Computed values

TlCdInBr6 (P312), (11-20) surface, 3.5 Å film by HSE06 => calculated E$_{g}$ (direct) 4.555 eV
Be$_{2}$HgZnTe$_{4}$ (No. 156), (11$\bar{2}$0) surface, 6.3 Å slab by HISS => calculated E$_{g}$ (direct) 2.731 eV
Ga$_{2}$GeSe (No. 122), (1 1 0) surface, 8.1 Å slab by HSE06 => calculated E$_{g}$ (direct) 1.595 eV
Na4GaI5 (C2/m), (100) surface, 6.6 Å film by HSE06 => calculated E$_{g}$ (direct) 3.308 eV
pyrite-type magnesium ditelluride by LDA => calculated E$_{g}$ (direct) 1.055 eV
Ga4Se3S (Pmc21), sheet, 1 layer by r2SCAN+D4 => calculated E$_{g}$ (direct) 2.635 eV
CaSn$_{2}$Te$_{3}$ (No. 164), (11$\bar{2}$0) surface, 8.9 Å slab by HISS => calculated E$_{g}$ (direct) 1.946 eV
CdCl2-type anhydrous magnesium chloride, nanosheet, N = 4 layers by GW (G0W0 from r2SCAN) => calculated E$_{g}$ (direct) 8.989 eV [expt.: bulk MgCl2 (R-3m): band gap = 9.2 eV]
InGa$_{3}$Al$_{2}$N$_{6}$ (No. 5), (1 0 0) surface, 14.4 Å slab by HSE06 => calculated E$_{g}$ (direct) 2.858 eV
anticotunnite dilithium oxide, (0 1 0) surface, 7.7 Å slab by HSE06 => calculated E$_{g}$ (direct) 3.876 eV
InAlAsSb (R3m), (11-20) surface, 8.6 Å film by HSE06 => calculated E$_{g}$ (direct) 1.749 eV
Sr$_{2}$CaBN$_{3}$ (No. 123), (1 1 0) surface, 10.4 Å slab by r2SCAN+SOC => calculated E$_{g}$ (direct) 1.323 eV
barium metastannate (BaSnO$_{3}$) (No. 148), (11$\bar{2}$0) surface, 8.5 Å slab by HSE06 => calculated E$_{g}$ (direct) 3.942 eV [expt.: bulk BaSnO3 (cubic perovskite, Pm-3m): smallest direct gap = 3.5 eV (approximate)]
Hg$_{2}$Zn$_{3}$S$_{4}$Se (No. 119), (1 0 0) surface, 7.9 Å slab by HSE06 => calculated E$_{g}$ (direct) 2.159 eV
TiPtSe4 (C2/m) by SOGGA => calculated E$_{g}$ (direct) 0.394 eV
CuSiAsS (R3m) by HISS => calculated E$_{g}$ (direct) 1.739 eV, reciprocal of the direction-averaged inverse hole effective mass 0.383 m_e
InAl2NP2 (Imm2), (100) surface, 7.5 Å film by HSE06 => calculated E$_{g}$ (direct) 2.495 eV
KAsSeO$_{6}$ (No. 149), (11$\bar{2}$0) surface, 9.7 Å slab by HSE12s => calculated E$_{g}$ (direct) 4.601 eV
YAlN$_{2}$ (No. 33) by HISS+SOC => calculated E$_{g}$ (direct) 4.192 eV, reciprocal of the direction-averaged inverse hole effective mass 1.116 m_e
RhGaO$_{4}$ (No. 109) by HISS (remark: doubtful) => calculated E$_{g}$ (direct) 0.752 eV
germanium(II) iodide (GeI$_{2}$) (No. 166), nanosheet, N = 2 layers by HSE06 => calculated E$_{g}$ (direct) 2.916 eV, reciprocal of the direction-averaged inverse hole effective mass 0.997 m_e [expt.: bulk GeI2 (P-3m1): band gap = 2.59 eV (optical measurement)]
NaYSSe (No. 160) by LDA => calculated E$_{g}$ (direct) 2.707 eV
K$_{3}$Sb$_{2}$ (No. 15), (1 1 0) surface, 6.4 Å slab by PBEsol (remark: doubtful: the gap is so narrow that the bands may be crossed or inverted) => calculated E$_{g}$ (direct) 0.112 eV
Ga$_{2}$Al$_{3}$AsSb$_{4}$ (No. 8) by r2SCAN => calculated E$_{g}$ (direct) 0.793 eV